DFT results

BaSrGe2O6 in Fm-3m was studied in SCAN, where its ΔHf equals -2.42 eV per atom.
Within BEEF-vdW, CaCuAsN in P4/nmm is found to have a ΔHf of -0.45 eV per atom.
RuGa2Al6 in P-62m was studied in HSEsol, where its calculated band gap equals 0.00 eV.
Mg4CuGa in I422 was studied in PET-MAD-S 1.6 (machine-learned potential), where its bulk modulus B equals 53 GPa.
Within optB88-vdW, CuBC4N4 in P-43m is found to have an atomic volume of 15.9 Å³/atom.
FeIrSi2 in P4/mmm was studied in MACE-MPA-0 (machine-learned potential) (remark: doubtful: it relaxed to a cell whose proportions differ from the given one's by over 8%; without LO-TO splitting), where its highest Γ-point phonon frequency equals 318 cm-1.
Within rMS-RPBEl, Na2Pd3Se4 in Fmmm is found to have a ΔHf of -0.58 eV per atom.
Within WC, InAu2Sb in Pm (uniaxial ε_[010] = +1.5%, ε⊥ = 0) is found to have a N(E) within ~0.2 eV of EF of 0.408 states/eV per atom and a ⟨vF⟩ of 8.941 10⁵ m/s.
Sr6HfO8 in Fm-3m was studied in DFT-PBEsol, where its bulk modulus B equals 94 GPa.
Within DFT-PBEsol, TiMo2 in Fd-3m is found to have a N(E) within ~0.4 eV of EF of 0.683 states/eV per atom, a GH of 67.14 GPa, an E_VRH of 181.9 GPa, a C11 of 280.5 GPa, a C12 of 172.4 GPa and a C44 of 77.60 GPa.
Within HSE06+D3(BJ), TaNbPt2S6Se2 in Cm is found to have a calculated band gap of 0.00 eV.
cubic BAs in F-43m (at 6 GPa) was studied in AM05 (remark: without LO-TO splitting), where its highest Γ-point phonon frequency equals 722 cm-1. As measured, BAs (zinc blende, F-43m) at ambient pressure has a highest zone-centre phonon of 698 cm⁻¹ (single crystal, 294 K, Raman spectroscopy).